{"compound": "iron(III) phosphate", "space_group": "C2", "observed": "FePO4 (P3121): volume 13.66 Å³/atom (293 K, diffraction)", "method": "r2SCAN meta-GGA", "average volume per atom [Å³ per atom]": 18.5}
{"compound": "CoDy₂BaO₅", "space_group": "Immm", "method": "DFT (PBE)", "formation energy from the elements [eV per atom]": -2.71}